| formula | symmetry | system | functional | remark | result | expt. |
|---|---|---|---|---|---|---|
| L12 FeNi3 | - | - | OFR2 | - | density of states within about 0.4 eV of the Fermi level 0.764 states/eV per atom; spin polarisation near the Fermi level -61.79 %; largest spin moment on one atom 2.978 μB | ordered moment 2.75 μB (for Fe, neutron diffraction) |
| Ga6PdCe | P4/mmm | - | HSE06 | - | density of states within about 0.4 eV of the Fermi level 0.473 states/eV per atom | - |
| VMo2WS8 | P3m1 | As incorporated on the S sublattice (As_{S}) (site 4 of 8), 1 in 24 | LDA | - | density of states within about 0.4 eV of the Fermi level 0.260 states/eV per atom; net spin moment of the cell 0.004 μB; largest spin moment on one atom 0.002 μB | - |
| Ti2WZr2C5 | R3m | neutral C vacancy (VC) (next to 3 Ti and 3 Zr), 40-atom cell | HSEsol | - | density of states within about 0.4 eV of the Fermi level 0.236 states/eV per atom | - |
| ZrYGe | I4/mmm | - | WC | - | density of states within about 0.4 eV of the Fermi level 1.030 states/eV per atom | - |
| InAgMg14 | P4/mmm | neutral Mg vacancy (VMg) (site 4 of 5), 32-atom cell | r2SCAN+SOC | - | density of states within about 0.4 eV of the Fermi level 0.422 states/eV per atom | - |
| Ni3IrGeSi3 | R3 | - | GGA-PBEsol | - | density of states within about 0.4 eV of the Fermi level 0.339 states/eV per atom | - |
| Ni5FeB6 | Amm2 | neutral antisite Fe on the Ni sublattice (FeNi) (site 2 of 3), 36-atom cell | r²SCAN | - | density of states within about 0.4 eV of the Fermi level 0.308 states/eV per atom; spin polarisation near the Fermi level -7.22 %; net spin moment of the cell 6.553 μB; largest spin moment on one atom 1.703 μB | - |
| NbCaSr2O6 | P21/c | - | r2SCAN+rVV10 | - | density of states within about 0.4 eV of the Fermi level 0.963 states/eV per atom | - |
| RuV11 | C2/m | Hf incorporated on the vanadium sublattice (Hf_{V}) (site 3 of 5), 1 in 22 | r²SCAN | - | density of states within about 0.4 eV of the Fermi level 1.263 states/eV per atom | - |
| 2H-niobium diselenide | - | vanadium incorporated on the Nb sublattice, 1 in 8 | rVV10 | doubtful | density of states within about 0.4 eV of the Fermi level 0.553 states/eV per atom; spin polarisation near the Fermi level -11.14 %; net spin moment of the cell 5.78 μB | - |
| InSb-IV | Cmcm | Nb substituting for In (site 1 of 2), 1 in 12 | WC | doubtful: a missing or small moment may come from starting with too little spin, or none | density of states within about 0.4 eV of the Fermi level 0.459 states/eV per atom | - |
| IrRu4 | R-3m | neutral N interstitial (N_{i}), 35-atom cell | r²SCAN | - | density of states within about 0.4 eV of the Fermi level 0.903 states/eV per atom | - |
| La6Ru2Zn | C2/m | Al substituting for Zn, 1 in 4 | SOGGA | - | density of states within about 0.4 eV of the Fermi level 1.017 states/eV per atom | - |
| PtAs | P-3m1 | Cu incorporated on the Pt sublattice (CuPt), 1 in 18 | HSE12s | - | density of states within about 0.4 eV of the Fermi level 0.324 states/eV per atom | - |
| Ti3Pd5 | P4/mmm | Cd substituting for Pd (next to 2 Pd and 8 Ti), 1 in 20 | r²SCAN | - | density of states within about 0.4 eV of the Fermi level 0.683 states/eV per atom | - |
| niobium mononitride (NbN) | P-62m | neutral N vacancy (VN), 36-atom cell | mBEEF | - | density of states within about 0.4 eV of the Fermi level 0.236 states/eV per atom | - |
| Ni7Co | Fm-3m | Pt incorporated on the Ni sublattice (PtNi) (next to 12 Ni), 1 in 28 | LDA | - | density of states within about 0.4 eV of the Fermi level 1.422 states/eV per atom; spin polarisation near the Fermi level -63.40 %; net spin moment of the cell 24.05 μB; largest spin moment on one atom 1.722 μB | - |
| Zn2AuTi | P4/mmm | - | SOGGA | - | density of states within about 0.4 eV of the Fermi level 0.844 states/eV per atom | - |
| MnGe2 | I4/mcm | - | r²SCAN | - | density of states within about 0.4 eV of the Fermi level 0.448 states/eV per atom; spin polarisation near the Fermi level -15.71 %; largest spin moment on one atom 2.504 μB | - |
| Rh5Co8Ni3 | P3m1 | Fe substituting for Co (site 4 of 8), 4.17% Fe | GGA-PBEsol | - | density of states within about 0.4 eV of the Fermi level 1.182 states/eV per atom; spin polarisation near the Fermi level -25.85 %; net spin moment of the cell 51.65 μB; largest spin moment on one atom 2.747 μB | - |
| Al2TaHf3C2 | P3m1 | Zr incorporated on the Hf sublattice (ZrHf) (site 2 of 3), 1 in 12 | MS-PBEl | - | density of states within about 0.4 eV of the Fermi level 0.319 states/eV per atom | - |
| GdCuGe | P63/mmc | Sn substituting for Ge, 1 in 8 | PBEsol+SOC | - | density of states within about 0.4 eV of the Fermi level 0.553 states/eV per atom; net spin moment of the cell 55.98 μB; largest spin moment on one atom 6.761 μB; largest orbital moment on one atom, in size 0.051 μB | - |
| Zr3N2 | R-3c | - | WC | - | density of states within about 0.4 eV of the Fermi level 0.499 states/eV per atom | - |